{"compound": "tetragonal barium titanate", "system": "-1% biaxial strain in the (001) plane", "method": "rigid-ion Morse (force field)", "remark": "doubtful", "volume [Å³ per atom]": 13, "measured": "unstrained BaTiO3 (P4mm): volume 12.85 Å³/atom (diffraction)"}
{"compound": "TiSnSi₂O₈", "space_group": "Pmmm, orthorhombic", "method": "PBE", "volume [Å³ per atom]": 10}
{"compound": "GaB₅P₃As₃", "space_group": "P3m1, trigonal", "method": "PBEsol", "volume [Å³ per atom]": 14}
{"compound": "PbCsI₂Br", "space_group": "Pmmm, orthorhombic", "system": "started as P21/m", "method": "PET-OMAD-S (machine-learned potential)", "volume [Å³ per atom]": 44, "measured": "PbCsI2Br (P21/m): volume 48.16 Å³/atom (295 K, diffraction)"}
{"compound": "strontium stannate (SrSnO₃)", "space_group": "Imma, orthorhombic", "system": "+0.75% biaxial strain in the (001) plane", "method": "rigid-ion Morse (force field)", "volume [Å³ per atom]": 14, "measured": "unstrained SrSnO3 (Pnma): volume 13.13 Å³/atom (diffraction)"}
{"compound": "WTiCO", "space_group": "R3m, rhombohedral", "method": "r2SCAN", "volume [Å³ per atom]": 11}
{"compound": "CdSe", "space_group": "Fm-3m", "system": "started as rocksalt", "method": "PBE+D3(BJ)", "volume [Å³ per atom]": 23, "measured": "CdSe (P63mc): volume 28.05 Å³/atom (diffraction)"}
{"compound": "MgZnAsCl", "space_group": "P3m1", "system": "at 4.5 GPa", "method": "LDA", "volume [Å³ per atom]": 21}
{"compound": "AlScAs₂", "space_group": "P3m1, trigonal", "method": "r2SCAN", "volume [Å³ per atom]": 26}
{"compound": "InScYN₃", "space_group": "Imm2, orthorhombic", "method": "SevenNet-l3i5 (machine-learned potential)", "volume [Å³ per atom]": 13}
{"compound": "Bi8Se9", "space_group": "R-3m", "method": "GFN1-xTB (tight binding)", "volume [Å³ per atom]": 26}
{"compound": "Al₂Sc₅N₇", "space_group": "C2/m, monoclinic", "method": "PBEsol", "volume [Å³ per atom]": 10}
{"compound": "YLaMgO₄", "space_group": "I4mm, tetragonal", "system": "at 4 GPa", "method": "PET-MAD-S 1.6 (machine-learned potential)", "volume [Å³ per atom]": 12}
{"compound": "Zn₃MgO₄", "space_group": "P3m1, trigonal", "system": "-1.2% biaxial strain in the (0001) plane", "method": "PET-OMAD-S+D3(BJ) (machine-learned potential)", "volume [Å³ per atom]": 11}
{"compound": "ThFe4Al8", "space_group": "I4/mmm", "system": "+0.75% uniaxial strain along [110]", "method": "MACE-MPA-0 (machine-learned potential)", "volume [Å³ per atom]": 15}
{"compound": "SnGe", "space_group": "R3̄m, rhombohedral", "system": "+2% biaxial strain in the (0001) plane", "method": "PBEsol", "volume [Å³ per atom]": 30}